orthorhombic ordered In0.25Ga0.25Al0.5N in Amm2, neutral vacant indium site, simulation box of 32 atoms | LDA | calculated widest gap near the Fermi level 0.877 eV | calculated gap between filled and empty levels 0.267 eV
LiNbO2 in P63/mmc, Co substituting for Li, 1 in 8 | PBEsol | substitution energy 4.9 eV
In5Al2N3As4 in R3m | r2SCAN+SOC | density of states within about 0.4 eV of the Fermi level 0.073 states/eV per atom
trigonal VWN2 in P3m1, substitutional nickel on the vanadium site (site 3 of 3), 1 out of 12 | HSE06 | density of states within about 0.4 eV of the Fermi level 0.318 states/eV per atom
Yb5Sn3 in I4/mcm, neutral Sn vacancy (10-fold site), 32-atom cell | PBEsol (remark: doubtful: it relaxed to a cell whose proportions differ from the given one's by over 8%) | density of states within about 0.4 eV of the Fermi level 8.489 states/eV per atom
orthorhombic HfNb2B4 in Immm | SCAN | density of states within about 0.4 eV of the Fermi level 0.169 states/eV per atom
Ti3Ta2NbRu6 in I4mm, neutral Ta-on-Ti antisite (site 2 of 3), 24-atom cell | optPBE-vdW | density of states within about 0.4 eV of the Fermi level 1.207 states/eV per atom
tetragonal AuCu2In in I-4m2, neutral vacant indium site, supercell size: 36 atoms, reference: pure elements | PBEsol | formation energy 1.3 eV
Ti5C3P2 in R-3m, neutral C vacancy (site 1 of 2), 40-atom cell, from the pure elements | HSE06 (remark: doubtful: it includes the strain energy of another functional's geometry) | formation energy 2.5 eV
triclinic Mo2AsS2 in P-1, neutral vacant arsenic site, simulation box of 30 atoms | r2SCAN | density of states within about 0.4 eV of the Fermi level 0.327 states/eV per atom
hexagonal Nb3Se4 in P6_3/m | r2SCAN | lattice constant a 10.11 Å | lattice constant c 3.475 Å | density 6.418 g/cm³ | mean distance to the nearest neighbour 2.608 Å | shortest distance between two atoms 2.588 Å [measured: a = 10.007, c = 3.467 Å (diffraction)]
trigonal ordered Cs1.5Rb0.5NaAs in P3m1 | PBEsol | longitudinal speed of sound in a polycrystal 2.425 km/s | transverse speed of sound in a polycrystal 1.406 km/s | elastic Debye temperature 138.4 K
tetragonal Ta3V2C5 in I4/mmm, (110) facet, 6.5 Å thin film | r2SCAN | work function 3.6 eV
triclinic LaZnGa3 in P-1, neutral lanthanum antisite on the zinc site, simulation box of 30 atoms | AM05 | density of states within about 0.4 eV of the Fermi level 0.346 states/eV per atom
orthorhombic MgTeMoO6 in P2_12_12, sheet, 1L nanosheet | EV93 | ionization potential 7.4 eV
tetragonal NbCoAl5 in P4/mmm, neutral niobium antisite on the cobalt site, simulation box of 28 atoms | rVV10 | density of states within about 0.4 eV of the Fermi level 0.553 states/eV per atom
monoclinic Ru2RhCo2Al5 in Pm | r2SCAN | mean distance from Ru to its 8 nearest neighbours 2.537 Å | mean distance from Rh to its 8 nearest neighbours 2.571 Å
tetragonal SrAgTeF in P4/nmm, substitutional bismuth on the tellurium site, 1 out of 8 | RS-DDH (remark: doubtful) | net spin moment of the cell 1 μB
rhombohedral Ti3Ru4Zn in R-3m | PBEsol | volume 14 Å³/atom
cubic BaSrPdAg in F-43m | rev-vdW-DF2 | density of states within about 0.4 eV of the Fermi level 0.521 states/eV per atom
tetragonal CrNi6Sb in P4/mmm | PBEsol+DMFT | largest lasting moment of a d shell in the paramagnet 2.803 μB | largest instantaneous moment of a d shell 3.254 μB
Sr5Ag3 in Fmmm, neutral Sr vacancy (4-fold site), 32-atom cell | r2SCAN+D3(BJ) | density of states within about 0.4 eV of the Fermi level 0.679 states/eV per atom
hexagonal Mg2IrAl3 in P6_3/mmc | MACE-MPA-0 (machine-learned potential) | formation energy -0.5 eV/atom
orthorhombic ordered Sn0.5Si3.5Ge3C in Imm2, neutral interstitial oxygen atom, supercell size: 32 atoms, reference: pure elements | r2SCAN | formation energy -3.3 eV